{"compound": "post-perovskite magnesium metagermanate", "space_group": "#63", "system": "+0.5% (100) biaxial strain", "method": "r2SCAN", "remark": "without LO-TO splitting", "ω_max(Γ) [cm⁻¹]": 741, "expt.": "unstrained MgGeO3 (R-3): highest zone-centre phonon 719 cm⁻¹ (powder, 293 K, Raman spectroscopy)"}
{"compound": "NiCu2", "space_group": "#139", "system": "in the unit cell of NiAu2", "method": "HSE06", "N(E) within ~0.2 eV of E_F [states/eV per atom]": 0.383, "average v_F [10⁵ m/s]": 6.570}
{"compound": "TiAlC2", "space_group": "#123", "method": "SevenNet-0 (machine-learned potential)", "formation energy from the elements [eV atom⁻¹]": -0.21}
{"compound": "PtNiGe", "space_group": "P4/nmm", "method": "r2SCAN", "basal-plane ρ_e-ph at room temperature [uOhm cm]": 10.45, "phonon-limited resistivity along the c axis at room temperature [uOhm cm]": 14.02, "λ_e-ph": 0.117, "electronic mean free path at room temperature [nm]": 26.01}
{"compound": "PtPb2", "space_group": "#225", "method": "PET-MAD-S 1.6 (machine-learned potential)", "atomic volume [Å³/atom]": 25.8}
{"compound": "Ga3P2Sb", "space_group": "#115", "system": "in the unit cell of Al3P2Sb", "method": "PBEsol", "remark": "without LO-TO splitting", "ω_max(Γ) [cm⁻¹]": 349, "expt.": "Ga3P2Sb (alloy, F-43m): highest zone-centre phonon 335 cm⁻¹ (film, Raman scattering)"}
{"compound": "Cd2WMoN4", "space_group": "#187", "system": "in the unit cell of Zn2WMoN4", "method": "HSE06", "theoretical minimum vertical band gap [eV]": 2.208}
{"compound": "Sr2AlGeP", "space_group": "#11", "method": "HSE06", "theoretical minimum vertical band gap [eV]": 0.348}
{"compound": "La6LuScO2", "space_group": "Fm-3m", "system": "+1% biaxial strain in the (001) plane, other dimensions held", "method": "MACE-MPA-0 (machine-learned potential)", "frequency of the lowest Γ-point optical mode (negative values denote imaginary frequencies) [cm⁻¹]": -25.51}
{"compound": "HfNb2Te6", "space_group": "#162", "method": "HSE06+D3(BJ)", "N(E) within ~0.4 eV of E_F [states/eV per atom]": 0.456, "polycrystalline shear modulus in the Voigt-Reuss-Hill approximation [GPa]": 40.33, "Hill Young's modulus E_H [GPa]": 96.58, "largest normal-mode wavenumber at the simulation cell's Brillouin-zone center [cm⁻¹]": 258.1, "energy of mixing ΔE_mix (reference states: HfTe2 and NbTe2, both in space group P-3m1) [meV per atom]": 32.48, "Poisson's ratio (Hill)": 0.197}
{"compound": "Hf2TiSe4S2", "space_group": "P-1", "method": "HSE03", "remark": "doubtful: it includes the strain energy of another functional's geometry", "energy of mixing ΔE_mix (reference states: Hf2TiSe6 and Hf2TiS6, both in space group R-3) [meV per atom]": 0.139}
{"compound": "CdHg4SeTe4", "space_group": "#160", "system": "+4.5% (11-20) biaxial strain, out-of-plane dimension fixed", "method": "PBEsol", "remark": "without LO-TO splitting", "ω_max(Γ) [cm⁻¹]": 151}
{"compound": "AgSbSn", "space_group": "#107", "method": "r2SCAN+SOC", "formation energy from the elements [eV atom⁻¹]": 0.22}
{"compound": "Ge4SSe3", "space_group": "#166", "method": "r2SCAN", "compression modulus [GPa]": 64}
{"compound": "InB4NAs4", "space_group": "#160", "method": "HSE06", "theoretical band gap [eV]": 1.00}
{"compound": "Hf2TaIrO8", "space_group": "#35", "method": "r2SCAN", "remark": "without LO-TO splitting", "ω_max(Γ) [cm⁻¹]": 820}
{"compound": "GaPTe2Se2", "space_group": "#1", "method": "PET-OMAD-S (machine-learned potential)", "remark": "doubtful: it relaxed to a cell whose proportions differ from the given one's by over 8%", "compression modulus [GPa]": 20}
{"compound": "Cu3InGa2Te6", "space_group": "#8", "method": "LDA", "remark": "doubtful: it includes the strain energy of another functional's geometry", "energy of mixing ΔE_mix (reference states: CuGaTe2 and CuInTe2, both in space group R3m) [meV per atom]": 0.117}
{"compound": "HfNb2Mo", "space_group": "#123", "system": "shear strain of +4.5% between the [001] and [100] directions", "method": "PET-OMAD-S (machine-learned potential)", "energy relative to the unstrained structure [meV per atom]": 4.182, "shear stress [GPa]": 1.712}
{"compound": "Ag4SiGeO6", "space_group": "#8", "method": "MACE-MPA-0 (machine-learned potential)", "formation energy from the elements [eV atom⁻¹]": -1.16}
{"compound": "InB3As2SbP", "space_group": "#6", "method": "PBEsol", "atomic volume [Å³/atom]": 18.6}
{"compound": "RbLi2CuSe2", "space_group": "I4mm", "method": "PBEsol", "elastic stiffness c44 [GPa]": -3.15, "median optical transition energy [eV]": 5.259}
{"compound": "InGaAt6", "space_group": "#5", "method": "PET-MAD-S 1.6+D3(BJ) (machine-learned potential)", "polycrystalline shear modulus in the Voigt-Reuss-Hill approximation [GPa]": 9.75, "Hill Young's modulus E_H [GPa]": 25.01, "largest normal-mode wavenumber at the simulation cell's Brillouin-zone center [cm⁻¹]": 161.8, "Poisson's ratio (Hill)": 0.282}
{"compound": "GaSb", "space_group": "R-3m", "method": "PBEsol", "N(E) within ~0.2 eV of E_F [states/eV per atom]": 0.047, "polycrystalline shear modulus in the Voigt-Reuss-Hill approximation [GPa]": 28.68, "Hill Young's modulus E_H [GPa]": 72.22, "energy relative to zinc blende [meV per atom]": 74.32, "Poisson's ratio (Hill)": 0.259, "empirical-model Hv [GPa]": 4.330, "expt.": "GaSb (F-43m): shear modulus 34.2 GPa (isotropic average of measured elastic constants), Knoop hardness 4.5 GPa; GaSb (sphalerite, F-43m): Young's modulus 76 GPa, Poisson's ratio 0.3"}
{"compound": "Cd2HgZnTe4", "space_group": "Pmm2", "method": "LDA", "atomic volume [Å³/atom]": 32.0}
{"compound": "Na3In3SeS5", "space_group": "#157", "system": "pressure: 1 GPa", "method": "GW (G0W0 from HSE06)", "theoretical band gap [eV]": 3.33}
{"compound": "PbFCl-type LaSeF", "space_group": "P4/nmm", "method": "PBEsol", "atomic volume [Å³/atom]": 19.9}
{"compound": "Pt2Au3", "space_group": "#166", "system": "-2% (0001) biaxial strain", "method": "MACE-MPA-0 (machine-learned potential)", "frequency of the lowest Γ-point optical mode (negative values denote imaginary frequencies) [cm⁻¹]": 23.72}
{"compound": "Zn2SnGeP4", "space_group": "#82", "system": "shear strain of +2.4% between the [100] and [001] directions", "method": "MN15", "theoretical minimum vertical band gap [eV]": 3.132}
{"compound": "WReS3Se", "space_group": "#156", "method": "PET-OMat-S (machine-learned potential)", "remark": "doubtful: it includes the strain energy of another functional's geometry", "formation energy from the elements [eV atom⁻¹]": -0.50}
{"compound": "Cu2O", "space_group": "Pn-3m", "method": "HSE06", "theoretical band gap [eV]": 1.96, "expt.": "band gap 2.17 eV (0 K)"}
{"compound": "MgSnP2O8", "space_group": "#12", "method": "PET-OMAD-S (machine-learned potential)", "remark": "without LO-TO splitting", "ω_max(Γ) [cm⁻¹]": 1205}